We ran DFT (PBEsol) on the (110) surface of tetragonal BaO2 (space group I4/mmm) (16.0 Å film) and found that its electron affinity χ is 1.11 eV. We ran GLLB-SC on a 2D sheet of PtSnS₂Se₂ (space group P2/m) (2L) (remark: doubtful) and found that its reciprocal of the direction-averaged inverse hole effective mass is 0.748 m₀. When a 2D sheet of germanium monoxide is calculated with DFT (PBEsol), the electron affinity χ is 3.08 eV. In experiments on WS2 (R3m), the electron affinity is 3.62 eV (film, 1 layer, inverse photoemission with UPS). When a 2D sheet of tungsten disulfide (space group P6₃/mmc) (4L) is calculated with DFT (PBE), the electron affinity χ is 3.88 eV.